Computed values

When rock-salt MgS in Fm-3m is calculated with DFT-LDA, the volume is 17 Å³/atom. In experiments on MgS (Fm-3m), the volume is 17.61 Å³/atom (diffraction).